{"formula": "B20 RuGe", "case": "biaxial ε∥ = +1.5%, (001) plane", "xc": "PBEsol", "volume [Å³/atom]": 14.3}
{"formula": "copper indium oxide CuIn₅O₈", "sg": "F-43m", "case": "+1.5% strain applied along the [001] axis", "xc": "r2SCAN", "volume [Å³/atom]": 13.4}
{"formula": "hafnia", "sg": "P3₁21", "xc": "PET-OMat-S (machine-learned potential)", "volume [Å³/atom]": 24.9, "measured": "HfO2 (P21/c): volume = 11.53 Å³/atom (diffraction)"}
{"formula": "copper(I) oxide", "sg": "Pn-3m", "xc": "PET-MAD-S 1.6 (machine-learned potential)", "volume [Å³/atom]": 12.7, "measured": "volume = 12.96 Å³/atom (diffraction)"}